Crystal  Space group  Case  Method  Remark  Result  measured
InAlN2  Pmc21  -2.4% biaxial strain in the (010) plane  r2SCAN  -  volume per atom 12.4 Å³ per atom  -
Cs₃TaSeTe₃  R3m, rhombohedral  -  r2SCAN  -  calculated band gap 1.98 eV  -
CsNaMg2P2  P4mm  -  r2SCAN  -  calculated band gap 1.56 eV  -
KNa₂ZnH₅  Immm, orthorhombic  biaxially strained by -1% in the (001) plane  r2SCAN+D3(BJ)-ATM  without LO-TO splitting  highest Γ-point phonon frequency 1362 1/cm  -
ordered HgS₀.₂₅Se₀.₇₅  Pmmm, orthorhombic  -  SevenNet-0 (machine-learned potential)  -  frequency of the lowest Γ-point optical mode (negative values denote imaginary frequencies) -123.0 1/cm  -
Na3As-type Na₃P  -  -  PBEsol  -  volume per atom 23.1 Å³ per atom  volume = 23.32 Å³/atom (165 K, diffraction)
WIr  P4/mmm  -  HSE06  doubtful: it includes the strain energy of another functional's geometry  formation energy per atom -0.34 eV atom⁻¹  -
NbRuP  F4̄3m, cubic  -  PBEsol  -  bulk elastic modulus 218 GPa  -
AuZn5  P-62m  -  r2SCAN+rVV10  -  formation energy per atom -0.12 eV atom⁻¹  -
delafossite AgGaO₂  R3̄m, rhombohedral  uniaxial [112̄0] strain of -1%  GW (G₀W₀@HSE06)  -  calculated minimum direct energy gap 3.808 eV  unstrained AgGaO2 (Pna21): band gap = 2.2 eV (powder)
Ge₂AlTaO₆  R3̄m, rhombohedral  -  MACE-MPA-0 (machine-learned potential)  -  formation energy per atom -2.19 eV atom⁻¹  -
Pt₇Ga  Fm3̄m, cubic  -  GFN1-xTB (tight binding)  -  frequency of the lowest Γ-point optical mode (negative values denote imaginary frequencies) 67.34 1/cm  -
ZrV3Co2  Fmm2  -  TPSS  -  calculated band gap 0.00 eV  -
MgPb2ZnTe4  R3m  -  TASK  -  calculated minimum direct energy gap 1.958 eV  -
β-GaSe  -  external pressure of 1 GPa  rev-vdW-DF2  -  volume per atom 24.2 Å³ per atom  GaSe (P63/mmc) at ambient pressure: volume = 24.13 Å³/atom (diffraction)
NbFe₂In  Fm3̄m, cubic  -  r2SCAN  -  volume per atom 14.1 Å³ per atom  -